| Crystal | Space group | System | Functional | Calculated energy gap [eV] | observed |
|---|---|---|---|---|---|
| Ta3HfC2 | No. 194 | on the lattice of Ta3AlC2 | DFT-PBE | 0.00 | - |
| hexagonal ZnTe | No. 186 | - | PBEsol0 | 2.59 | ZnTe (P63mc): band gap 2.3 eV (nanostructure, micro-photoluminescence of single nanowires at room temperature) |